GaIn4PSb4 (space group Cm), (010) face, slab thickness = 8.9 Å by r2SCAN → specific surface energy 0.47 J m-2
In2BiSb3Te9 (space group Cm), freestanding sheet, layer count 1 by HSE06+D3 → calculated direct band gap 0.591 eV
Sr3Au4Cu2 (space group C2/m), (001) surface, 8.4 Å film by r²SCAN+D3(BJ)-ATM+SOC → work function 3.17 eV
MoFe2 (space group P6_3/mmc), (10-10) face, slab thickness = 12.0 Å by r2SCAN (remark: doubtful) → electronic DOS in a window of about ±0.2 eV centered on the Fermi energy 0.856 states/eV per atom, spin polarisation in the vicinity of the Fermi level -9.11 %, maximum spin magnetic moment on a single atom 3.251 Bohr magnetons
IrNaS2 (space group P-3m1), (11-20) face, slab thickness = 9.1 Å by LAK → E_vac − E_VBM 4.67 eV
LaSr2F8 (space group Immm), (001) face, slab thickness = 18.2 Å by r2SCAN → mean nearest-neighbour distance 2.427 angstrom, slab thickness between the outermost nuclei 16.06 angstrom, shortest nearest-neighbor distance 2.169 angstrom
MoWO4 (space group P-6m2), Ta(W) center, biaxial ε_∥ = +2% on (0001), doping level 1/4 by r2SCAN (remark: doubtful: it includes the strain energy of another functional's geometry) → ΔE_sub -1.73 eV
CuMgP (space group P6_3mc), (11-20) face, slab thickness = 5.9 Å by vdW-DF2 (remark: doubtful: the cells may differ in a second way, such as a distortion that only some of them made, so their differences needn't come from the stated change) → E_vac − E_VBM 5.07 eV
potassium vanadium antimonide (KV3Sb5) (space group P6/mmm) by r2SCAN → electronic DOS in a window of about ±0.4 eV centered on the Fermi energy 0.565 states/eV per atom
CoRhMnTi (space group F-43m), (110) face, slab thickness = 8.4 Å by BEEF-vdW (remark: doubtful) → electronic DOS in a window of about ±0.2 eV centered on the Fermi energy 0.660 states/eV per atom, spin polarisation in the vicinity of the Fermi level -16.93 %, maximum spin magnetic moment on a single atom 3.688 Bohr magnetons
K2Na3AuO4 (space group C2/m) by HSE06 → calculated widest gap in the density of states around E_F 3.275 eV, calculated gap between the highest occupied and lowest unoccupied levels 3.275 eV
U3O8 (space group P-62m), Hf substituting for U, 11.1% Hf by r2SCAN → calculated widest gap in the density of states around E_F 1.409 eV, calculated gap between the highest occupied and lowest unoccupied levels 0.025 eV [expt.: U3O8 (Amm2): band gap = 1.89 eV (film, UV-vis spectroscopy)]
Al5CuRu4 (space group P4/mmm), (110) face, slab thickness = 8.5 Å by BEEF-vdW → electronic DOS in a window of about ±0.2 eV centered on the Fermi energy 0.676 states/eV per atom
Zr4CuC2N (space group R-3m), neutral Cu vacancy, 32-atom cell, from the pure elements by MACE-MPA-0 (machine-learned potential) → formation energy 0.60 eV
GaCuZr (space group Pnma) by PBEsol → electronic DOS in a window of about ±0.4 eV centered on the Fermi energy 0.701 states/eV per atom
sodium peroxide (NaO) (space group P6_3/mmc), He(i)[0] center, supercell size: 32 atoms by HSE06 → calculated widest gap in the density of states around E_F 3.877 eV, calculated gap between the highest occupied and lowest unoccupied levels 3.877 eV
4H-tin disulfide, Y(Sn) center, 1 in every 8 substituted by rVV10 → ΔE_sub -2.71 eV
Ag3VSe4 (space group P-43m) by LDA (remark: doubtful) → conduction-band effective mass 2.64 m₀
NbTi5C3 (space group C2/m), Mg(Ti) center (site 2 of 4), 1 in every 20 substituted by PBEsol → ΔE_sub 2.16 eV
Sc3RuPt2 (space group P4/mmm), (110) surface, 9.3 Å film by r²SCAN+SOC → specific surface energy 1.67 J m-2
Ga2Fe3 (space group R-3m), (10-11) face, slab thickness = 4.2 Å by r2SCAN → work function 4.43 eV
K2NiF4-type Ca2SiO4 (space group I4/mmm) by MACE-MPA-0 (machine-learned potential) → mean atomic volume 10.9 A^3/atom [expt.: Ca2SiO4 (P21/c): volume = 12.32 Å³/atom (diffraction)]
Al4Si2SeS (space group I-4) by HSE12 → harmonic average of the effective mass of holes over crystal directions 0.562 m₀, E_mix (ref. Al2SiS and Al2SiSe, both I-42d) 3.317 meV/atom
Cu8BaP4 (space group P-1), (100) face, slab thickness = 10.1 Å by r2SCAN → specific surface energy 1.04 J m-2